r2SCAN run on RuSiTe4 in Pca2_1, superlattice period 2 + 2 finished: mean interatomic distance between ruthenium and its 6 nearest neighbouring atoms = 2.672 Å
LAK run on VSb in P6/mmm (remark: doubtful: it includes the strain energy of another functional's geometry) finished: heat of formation = -0.1 eV per atom
MS1 run on Y3PSbAs in P4/mmm, superlattice period 1 + 1 (remark: doubtful: the k-mesh, or the interpolation on it, may be too coarse) finished: density of states N(E) averaged over approximately EF ± 0.4 eV = 0.096 states/eV per atom
LDA run on TaTi in Pm-3m, superlattice period 1 + 1 finished: density of states N(E) averaged over approximately EF ± 0.4 eV = 1.685 states/eV per atom
PBEsol run on Cu3Ru3Ir2 in P-3m1, superlattice period 2 + 2 finished: density of states N(E) averaged over approximately EF ± 0.4 eV = 0.828 states/eV per atom
rVV10 run on Mn2Ga2Se5, two-dimensional crystal, two stacked monolayers, same orientation, selenium above deeper-lying selenium (remark: doubtful) finished: spin polarisation of the electronic states near the Fermi level = -0.86 %
r2SCAN run on ordered Cs0.5Na0.5ZnAs in P4mm finished: volume = 26 Å3/atom
r2SCAN run on Zr4Co3Ga in P4/mmm (remark: doubtful: it includes the strain energy of another functional's geometry) finished: heat of formation = -0.4 eV per atom
rev-vdW-DF2 run on CaPbTl2Se2Br2 in R3m, superlattice period 2 + 2 finished: volume = 32 Å3/atom
PBEsol run on MnCoFe6Pd2Ni2 in Pm, superlattice period 2 + 2 (remark: doubtful) finished: density = 9.277 g cm⁻³, average distance from each atom to its closest neighbor = 2.476 Å, cell parameter a = 4.423 Å, unit-cell edge length b = 2.546 Å, cell length c = 24.77 Å, conventional-cell β = 90.25 deg
MVS run on BaCaCuZn4Ge3 in Pmm2, superlattice period 1 + 1 finished: density of states N(E) averaged over approximately EF ± 0.4 eV = 0.291 states/eV per atom
r2SCAN run on ordered Cs0.5Rb1.5PtBi2 in Amm2 finished: heat of formation = -0.5 eV per atom
MS2 run on NaPoSe2 in I41/amd finished: density of states N(E) averaged over approximately EF ± 0.4 eV = 0.211 states/eV per atom
SevenNet-l3i5 (machine-learned potential) run on rocksalt zinc monosulfide finished: volume = 17 Å3/atom [expt.: ZnS (10-layer polytype, P63mc): volume = 19.76 Å³/atom (diffraction)]
PBEsol run on Zn3Co in I4/mmm finished: density = 8.607 g cm⁻³, average distance from each atom to its closest neighbor = 2.523 Å, cell parameter a = 3.569 Å, cell length c = 7.729 Å, mean interatomic distance between zinc and its 12 nearest neighbouring atoms = 2.594 Å
HSE06+D3 run on ordered Ga0.5Al0.5Se0.5S0.5, two-dimensional crystal, bilayer, parallel stacking, Se over S (remark: doubtful) finished: E_vac − E_VBM = 5.5 eV
PBEsol run on ordered CuIn0.5Al0.5STe0.5Se0.5 in P1, superlattice period 2 + 2 finished: volume = 22 Å3/atom
r2SCAN run on ordered MgSe0.5S0.5 in Pmc2_1, superlattice period 1 + 1 finished: volume = 24 Å3/atom
MS1 run on Zr4MnFeZn2 in P4/mmm, superlattice period 1 + 1 finished: reflectivity at 589 nm = 54.87 %, real part of the complex refractive index at 589 nm = 3.733, extinction coefficient at 589 nm = 3.269, real part of the complex refractive index at 193 nm = 1.087, extinction coefficient at 193 nm = 2.321
PBEsol run on MnFeIr4Co2 in Pmmm, superlattice period 2 + 2 (remark: not the ground state; doubtful) finished: mean interatomic distance between iron and its 12 nearest neighbouring atoms = 2.597 Å
MACE-MPA-0 (machine-learned potential) run on Mo2Fe3Co2Ni3 in Pm, superlattice period 1 + 1 finished: volume = 12 Å3/atom
PBEsol+DMFT run on Ni6CuAu in P2/m, superlattice period 1 + 1 finished: long-time d-shell moment in the paramagnet (maximum over sites) = 0.372 Bohr magnetons, largest equal-time local magnetic moment of any d shell = 1.028 Bohr magnetons, mass enhancement factor = 2.431
r2SCAN run on 3R-silver gallate (remark: doubtful) finished: directional harmonic mean hole mass ⟨1/mh*⟩⁻¹ = 0.716 m₀
mBJ run on chalcopyrite cadmium silicon diphosphide finished: directional harmonic mean hole mass ⟨1/mh*⟩⁻¹ = 0.406 m₀ [expt.: hole mass = 0.7 m_e (chalcopyrite)]
MACE-MPA-0 (machine-learned potential) run on NbAu3Zn2 in P4/mmm finished: heat of formation = -0.2 eV per atom
HISS run on MnIr2Co in P4/mmm finished: computed energy gap = 0.0 eV
r2SCAN-L run on Cr8InGa in P4/m, 1 + 1 superlattice (remark: not the ground state; doubtful) finished: volume = 12 Å3/atom
HSE06 run on 2H-gallium monoarsenide finished: computed energy gap = 1.3 eV [expt.: GaAs (phase not stated): band gap = 1.4 eV (direct, absorption edge)]
LDA run on ZrPdPtSi2 in I-4m2 finished: heat of formation = -0.9 eV per atom
MS-B86bl run on marcasite-type osmium dinitride finished: volume = 9 Å3/atom
r2SCAN+D3(BJ) run on Te2Se, two-dimensional crystal, 180°-twisted bilayer, Te-on-Se stacking (remark: doubtful) finished: EA = 5.4 eV
PBEsol run on Zr3Ta3AlIr in R3, 1 + 1 superlattice finished: volume = 18 Å3/atom